Within r²SCAN, Sr2Ag5In3 (space group Ibam) is found to have a modulus of rigidity of 10 GPa and a tensile modulus of 28 GPa.
Within r²SCAN, thortveitite-type cadmium pyrovanadate is found to have an atomic volume of 14.1 Å³/atom. Experiment gives Cd2V2O7 (P-1) a volume of 12.79 Å³/atom (296 K, diffraction).
Interstitial F in Cd2ZnTe2Se (space group Cmc21) was studied in r²SCAN+rVV10, where its change in cell volume induced by one extra fluorine atom equals -0.3 Å³ and its total magnetic moment of the cell with one extra F atom relative to the pristine cell equals 0.00 μB.
Within r²SCAN, Cd2GeTe4 (space group I-4) is found to have a heat of formation of -0.34 eV atom⁻¹.
Within HSE, Ag2CdSnSeS3 (space group Cm) is found to have a computed bandgap of 1.16 eV.
Ca7Zr8Sb(BO3)16 (space group P-1) was studied in PBE0, where its heat of formation equals -2.97 eV atom⁻¹.
Within r²SCAN, a (101)-oriented surface of orthorhombic iron disilicide (spin polarisation off) is found to have a surface energy σ of 1.95 J/m2.
Within r²SCAN, Bi in dilute solid solution in YGe2 (space group Cmmm) is found to have an enthalpy of solution of Bi of 0.03 eV, a ΔH_sol(Bi) at saturation of 0.23 eV and a V(cell with one Bi solute) − V(pristine cell) of 11.8 Å³.
Ga2GeSe (space group I-42d) was studied in rev-vdW-DF2, where its net magnetic moment μ equals 0.00 μB/atom.
Within r²SCAN+rVV10, Ga4GeSb2Se (space group I-4) is found to have an atomic volume of 25.9 Å³/atom.
Within r²SCANh, CaHfN2 (space group R-3m) is found to have a heat of formation of -1.82 eV atom⁻¹.
Within r²SCAN+rVV10, Cr3C2 (chrome carbide) (space group Cmcm) is found to have a ρ of 6.59 g/cc, a formation energy ΔEcp relative to the most competing phases of 31 meV atom⁻¹, a cohesive energy Ec of 5.34 eV atom⁻¹ and a density of states at the Fermi level of 0.41 per eV per atom. In the lab, Cr3C2 (orthorhombic, Pnma) shows a density of 6.68 g/cm³ (theoretical density) and a cohesive energy of 5.67 eV per atom (atomization energy from thermochemical data at 298 K).
Within r²SCAN+rVV10, BaAu (space group Pnma) is found to have a ρ of 8.52 g/cc, a formation energy ΔEcp relative to the most competing phases of -35 meV atom⁻¹, a cohesive energy Ec of 3.77 eV atom⁻¹ and a density of states at the Fermi level of 0.64 per eV per atom.
Within PBE0, α-Y2TiO5 is found to have a heat of formation of -3.62 eV atom⁻¹.
A (010)-oriented surface of La2SnAs (space group Cmcm) was studied in r²SCAN, where its r2SCAN molecular adsorption energy of H2 equals -0.13 eV.
Within r²SCANh, Ga3Nb12AsO36 (space group Cm) is found to have a net magnetic moment μ of 0.00 μB/atom.
Within HSE, Y3IrO6 (space group R-3) is found to have a computed bandgap of 3.92 eV.
Within RPA, on RPBE's structures, a (31-1)-oriented surface of Ni5Pt2 (space group C2/m) (sites: 1) is found to have a H adsorption energy (RPA) of -0.38 eV.
A (001)-oriented surface of double perovskite Ca2LuNbO6 was studied in r²SCAN, where its surface energy σ equals 1.25 J/m2.
Within r²SCAN, the (101) surface of CaCu7P8N16 (space group I-4) is found to have a surface energy σ of 0.59 J/m2.
Within r²SCAN, Sc3Ga5O12 (space group Ia-3d) is found to have a net magnetic moment μ of 0.00 μB/atom.
ScTi2N2 (space group P-3m1) was studied in r²SCAN+rVV10, where its ρ equals 4.67 g/cc, its formation energy ΔEcp relative to the most competing phases equals 115 meV atom⁻¹, its cohesive energy Ec equals 6.42 eV atom⁻¹ and its density of states at the Fermi level equals 0.53 per eV per atom.
Y2Ti3O9 (space group Pnma) was studied in HSE, where its computed lowest direct bandgap equals 3.96 eV, its computed energy gap including spin-orbit interaction equals 3.93 eV, its ρ equals 4.75 g/cc and its formation energy ΔEcp relative to the most competing phases equals 54 meV atom⁻¹.
Within r²SCAN+rVV10, a (041)-oriented surface of ScGeTe4 (space group Cmc2_1) is found to have a surface energy σ of 0.23 J/m2.